Calculated properties

When ZnTe in F-43m (+1.2% biaxial strain in the (001) plane) is calculated with SevenNet-0 (machine-learned potential) (remark: without LO-TO splitting), the top zone-centre optical mode is 154 cm⁻¹. Measurements on unstrained ZnTe (zinc blende, F-43m) find a highest zone-centre phonon of 177 cm⁻¹ (single crystal, 300 K, off-resonance Raman). When MoW2Si6 in No. 21 is calculated with AM05, the G_H is 165.9 GPa, the polycrystalline Young's modulus (Hill) is 404.8 GPa, the Poisson's ratio ν_H in the Hill approximation is 0.220, the polycrystalline longitudinal sound velocity is 7.224 km s⁻¹, the transverse sound velocity v_t of the polycrystalline aggregate is 4.329 km s⁻¹ and the θ_D from elastic constants is 603.7 K. We ran WC on Si5C3Ge2 in No. 156 and found that its D(E) averaged from about 0.2 eV below to about 0.2 eV above E_F is 0.209 states/eV per atom. When WK2Cl6 in No. 225 is calculated with SevenNet-l3i5 (machine-learned potential), the cell volume per atom is 28.4 Å³ per atom. We ran PBE on ordered CrHf0.5Ti0.5N2 in No. 10 (strained +2.4% in shear between [100] and [010]) and found that its net magnetization is 0.51 Bohr magnetons per atom. We ran GLLB-SC on CuAu-ordered Ga0.5Al0.5N in No. 115 (at 12 gigapascals) and found that its computed band gap is 5.09 eV. When Sn3HfO8 in No. 47 (strained +2.25% in shear between [100] and [001]) is calculated with PBE (remark: doubtful: the differences between the cells may be largely numerical noise or rounding), the conduction-band effective mass is 0.24 m₀. When wurtzite InP is calculated with r2SCAN+D3(BJ), the cell volume per atom is 25.4 Å³ per atom. In the lab, InP (F-43m) shows a volume of 25.03 Å³/atom (diffraction). When In2Ba3O6 in No. 139 (uniaxial strain ε = +2.4% along [001]) is calculated with PBE, the computed lowest direct bandgap is 1.641 eV. When ordered W0.5Mo0.5N in No. 164 (strained +2.25% in shear between [1-100] and [0001]) is calculated with revTPSS, the D(E) averaged from about 0.2 eV below to about 0.2 eV above E_F is 0.432 states/eV per atom and the average band velocity magnitude at E_F is 7.419 10⁵ m/s. When Ti4CN3 in No. 65 (+1% equibiaxial strain in (100)) is calculated with SevenNet-l3i5 (machine-learned potential), the E(ε) − E(0) is 3.211 meV per atom and the mean in-plane normal stress in the tension-positive convention is 5.222 GPa. We ran PBE on GaTlTeSe in No. 46 and found that its computed band gap is 0.27 eV. When ordered Cd2P3I0.5Cl0.5 in No. 5 is calculated with PET-OMat-S (machine-learned potential), the cell volume per atom is 24.1 Å³ per atom. When SnZn3O4 in Cm is calculated with PBEsol, the direction-averaged hole mass m_h (harmonic mean) is 1.627 m₀. We ran revTPSS on W2NbC2N in No. 156 (+3% equibiaxial strain in (0001)) and found that its computed band gap is 0.00 eV. When Ga3Al5N8 in Cm (-1.5% biaxial strain in the (001) plane, other dimensions held) is calculated with PBEsol, the mean nearest-neighbour distance is 1.882 Å, the shortest bond length from Al to its first coordination sphere is 1.869 Å and the distance from aluminum to the furthest atom in its first coordination sphere is 1.891 Å.